Computed values

PET-MAD-S 1.6 (machine-learned potential) predicts that RbHgH3 in Pm-3m has a volume of 14.1 Å³/atom.
GFN1-xTB (tight binding) predicts that ordered In0.6Ga0.4N in Cm, monoclinic (+0.75% uniaxial deformation along [010]) has a volume of 15.4 Å³/atom.
PW91 predicts that D03 Ni3Sn has a volume of 13.1 Å³/atom. Measurements on it find a volume of 13.37 Å³/atom (diffraction).
DFT (PBEsol) gives HfNbTiN3 in P3m1, trigonal a volume of 10.4 Å³/atom.
DFT (PBE) gives ordered W0.25Mo0.75 in R-3m, rhombohedral (+1.2% uniaxial deformation along [1-100]) a volume of 16.0 Å³/atom.
DFT (PBE) predicts that Lu2Co17B3 in R-3m, rhombohedral has a volume of 11.7 Å³/atom.
DFT (PBEsol) gives In5NAs4 in R3m, rhombohedral a volume of 25.5 Å³/atom.
DFT (LDA) gives MgGe2SnTe5 in P3m1, trigonal a volume of 26.6 Å³/atom.
DFT (PBEsol) gives GeZrO4 in P2_1/c, monoclinic a volume of 11.2 Å³/atom. Measurements on GeZrO4 (I41/a) find a volume of 10.41 Å³/atom (diffraction).
PET-MAD-S 1.6 (machine-learned potential) predicts that PtHg2 in P4/mmm, tetragonal (+3% uniaxial deformation along [110]) has a volume of 22.4 Å³/atom. Experiment gives unstrained PtHg2 (P4/mmm) a volume of 21.33 Å³/atom (diffraction).
PBE+U predicts that K2NiSn2O6 in C222_1, orthorhombic has a volume of 19.0 Å³/atom.
DFT (LDA) gives face-centered cubic Co a volume of 10.0 Å³/atom. Experimentally, Co (Fm-3m) has a volume of 11.17 Å³/atom (diffraction).
MACE-MPA-0 (machine-learned potential) predicts that TaNbMo3Mn in R3m, rhombohedral has a volume of 15.9 Å³/atom.
DFT (LDA) predicts that NiCu in P-6m2, hexagonal has a volume of 10.4 Å³/atom.
DFT (LDA) gives ordered Hg0.5Zn0.5S in R3m, rhombohedral a volume of 21.4 Å³/atom.
DFT (PBEsol) predicts that SiSn in P63mc has a volume of 26.9 Å³/atom.
DFT (PBEsol) predicts that HgMg3S2Se2 in Cmm2 has a volume of 24.9 Å³/atom.
MACE-MPA-0 (machine-learned potential) predicts that zinc-blende GaAs in F-43m (at 4 GPa) has a volume of 22.4 Å³/atom. When GaAs (F-43m) at ambient pressure is measured, the volume is 22.59 Å³/atom (diffraction).
PBE+U predicts that CdVBiO6 in P-1, triclinic has a volume of 14.1 Å³/atom.
DFT (PBEsol) predicts that SnTiN2 in R-3m, rhombohedral has a volume of 12.0 Å³/atom.
SevenNet-l3i5+D3(BJ) (machine-learned potential) predicts that Zn3AlGaO6 in R3m, rhombohedral has a volume of 11.0 Å³/atom.
PBE+U gives RbK2Fe3F9 in P63/mmc a volume of 15.4 Å³/atom.
GFN1-xTB (tight binding) gives In3AlGa2P6 in P31m, trigonal a volume of 24.0 Å³/atom.
GFN1-xTB (tight binding) predicts that NbWMo2S8 in Cm, monoclinic (at a pressure of 3 GPa) has a volume of 16.3 Å³/atom.
MACE-MPA-0+D3(BJ) (machine-learned potential) predicts that ordered Ba0.5Sr0.5HfO3 in P4/mmm, tetragonal has a volume of 14.3 Å³/atom.
DFT (PBE) gives Zr10Al6O in P-31m, trigonal (-1.2% isotropic strain within the (11-20) plane) a volume of 19.1 Å³/atom.
DFT (PBEsol) gives IrNiCuAl3 in Cmcm, orthorhombic a volume of 13.0 Å³/atom.
PET-OMAD-S (machine-learned potential) gives Li2BiPO6 in P4/m (at 6 GPa) a volume of 9.9 Å³/atom.
DFT (PBEsol) gives ordered Si0.5Ge0.5 in P6_3/mmc, hexagonal (-1.2% uniaxial deformation along [11-20]) a volume of 21.3 Å³/atom.
DFT (PBE) predicts that GaScAl2O6 in R3 (-1.6% biaxial strain in the (11-20) plane) has a volume of 9.7 Å³/atom.
PET-OMAD-S (machine-learned potential) predicts that Sc3AlN4 in Cmmm (+1.6% biaxial strain in the (001) plane) has a volume of 10.8 Å³/atom.
MACE-MPA-0 (machine-learned potential) gives Ta8C5 in R-3m (+3% uniaxial strain along [0001]) a volume of 13.2 Å³/atom.